an estimate of Ce³⁺'s light (PBEsol ΔSCF and a learned potential's force constants, scaled to measurement) run on GdLu2Al5O12 in I4122 finished: est. Ce(III) 5d-to-4f transition energy in emission = 2.39 eV
an estimate of Ce³⁺'s light (PBEsol ΔSCF and a learned potential's force constants, scaled to measurement) run on Al₂CaLi₂MgN₄ in No. 2 finished: est. Ce(III) 5d-to-4f transition energy in emission = 1.63 eV